trigonal YSc2S3 in No. 164 by DFT (r2SCAN) => unit-cell parameter a 3.757 angstrom, cell length c 9.225 angstrom
rhombohedral YSiO(11-20) surface in No. 166, 5.6 Å thick film by rev-vdW-DF2 => vacuum work function 3.70 eV
Sc4InAl in P-6m2, (11-20) surface, 9.8 Å film by DFT (r2SCAN) => vacuum work function 3.78 eV
monoclinic In4Ga4Se7Te in No. 6 by DFT (LDA) (remark: doubtful: it includes the strain energy of another functional's geometry) => E_f -0.46 eV/atom
rhombohedral K4CdBr6 in No. 167, neutral interstitial K, supercell size: 44 atoms by DSH => theoretical largest gap near EF 3.788 eV, theoretical ε(lowest unoccupied) − ε(highest occupied) 2.261 eV, net spin magnetisation per cell 1 μB, largest on-site spin moment 0.363 μB
TaW2Mo4 in Cm, (010) surface, 7.9 Å film by DFT-PBEsol => surface energy γ 3.86 J/m²
hexagonal CaCuSb in No. 194 by r2SCAN-L => density of states within about 0.4 eV of the Fermi energy 0.155 states/eV per atom
monoclinic Hf2ZrTiO8 in No. 6, neutral vacant Hf site (site 1 of 2), supercell size: 24 atoms by DFT-PBEsol => net spin magnetisation per cell 4 μB, largest on-site spin moment 0.741 μB
orthorhombic CaAuAl2(001) surface in No. 63, 3.5 Å thick film by HSEsol (remark: doubtful: it includes the strain energy of another functional's geometry) => surface energy γ 1.39 J/m²
monoclinic Cu2HgSiTeS3 in No. 8 by hybrid DFT (HSE06) => theoretical energy gap 1.26 eV
Ir3Co in Imm2, Au substituting for Co, 1 in 9 by DFT-PBEsol => density of states within about 0.4 eV of the Fermi energy 1.126 states/eV per atom, spin polarization near the Fermi level -2.63 %, net spin magnetisation per cell 20.97 μB, largest on-site spin moment 1.865 μB
rhombohedral LaYS2 in No. 166 by DFT-PBEsol => atomic volume 22.3 Å³/atom
trigonal In2Ga2PSb3(11-20) surface in No. 156, 4.3 Å thick film by hybrid DFT (HSE06) => electron affinity χ 3.51 eV
orthorhombic Cd4STe3 in No. 31 by PET-OMat-S (machine-learned potential) => E_f -0.50 eV/atom
trigonal InAl5PAs5 in No. 156, neutral interstitial As, 48-site supercell, all Δμ = 0 relative to the elemental phases by SCAN+rVV10 (remark: doubtful: it includes the strain energy of another functional's geometry) => energy of formation 2.94 eV
orthorhombic FrGaP in No. 71, Si replacing P, doped with 10% silicon by DFT (r2SCAN) => density of states within about 0.4 eV of the Fermi energy 0.236 states/eV per atom
tetragonal RbO4I(100) surface in No. 88, 9.0 Å thick film by TM (remark: doubtful: it includes the strain energy of another functional's geometry) => surface energy γ 0.33 J/m²
orthorhombic La2NiGaSi2(100) surface in No. 44, 8.3 Å thick film by DFT-PBEsol => vacuum work function 3.41 eV
chalcopyrite copper aluminum sulfide in No. 122, Ti replacing Cu, sublattice concentration 1/8 by DD-RSH-CAM (remark: doubtful: the moment doesn't fit the electron count, so bands are partly filled on this k-mesh) => theoretical largest gap near EF 2.555 eV, theoretical ε(lowest unoccupied) − ε(highest occupied) 0.000 eV, net spin magnetisation per cell 2 μB, largest on-site spin moment 1.571 μB; vs expt.: CuAlS2 (I-42d): band gap = 3.55 eV (as the free exciton's energy, at 10 or 77 K, by photoluminescence, on a single crystal)
Zr2Ta3Ge4 in P21/c, (010) surface, 13.9 Å film by DFT (r2SCAN) => surface energy γ 2.21 J/m²
tetragonal HfTa4Nb5(101) surface in No. 123, 12.9 Å thick film by DFT (r2SCAN) => mean nearest-neighbour distance 2.766 angstrom, film thickness (nucleus to nucleus) 11.84 angstrom, minimum interatomic distance 2.632 angstrom
Ni2InSn2, thin film exposing the (100) face, ~9 Å thick ({100} of the parent tetragonal lattice) by HISS+SOC => theoretical energy gap 0.00 eV
orthorhombic IrGaS in No. 31, neutral vacant S site, supercell size: 24 atoms by DD-PBE0 => theoretical largest gap near EF 0.444 eV, theoretical ε(lowest unoccupied) − ε(highest occupied) 0.444 eV
trigonal Pd3AgCu2(10-10) surface in No. 164, 7.1 Å thick film by DFT (r2SCAN) => density of states within about 0.2 eV of the Fermi energy 0.627 states/eV per atom